Calculated properties

Sb$_2$STe$_2$ (Cm); DFT-LDA; average volume per atom: 28 Å3/atom
cobalt (P4$_1$32), ε$_{biax}$ = -1.5% in the (110) plane; PET-OMat-S (machine-learned potential); average volume per atom: 11 Å3/atom; vs measured: unstrained Co (Fm-3m): volume 11.13 Å³/atom (diffraction)
bismuth indate (Pcca); r2SCAN meta-GGA; average volume per atom: 16 Å3/atom; vs measured: BiInO3 (Pna21): volume 13.99 Å³/atom (diffraction)
Sr$_2$Cu$_3$O$_5$ (Cmmm), ε$_{biax}$ = -2% in the (010) plane; DFT (PBEsol); average volume per atom: 13 Å3/atom
Re2MoTe6 (C2/m), at 4 GPa; r2SCAN+rVV10; average volume per atom: 23 Å3/atom
C10H14O4Pt (P-1); r2SCAN+D3(BJ); average volume per atom: 9 Å3/atom; vs measured: volume 9.54 Å³/atom (200 K, diffraction)
La$_3$Cu$_2$Li$_4$ (C2/m); DFT (PBEsol); average volume per atom: 24 Å3/atom
V$_2$Se$_3$SH$_2$ (Cm); PET-OMAD-S+D3(BJ) (machine-learned potential); average volume per atom: 13 Å3/atom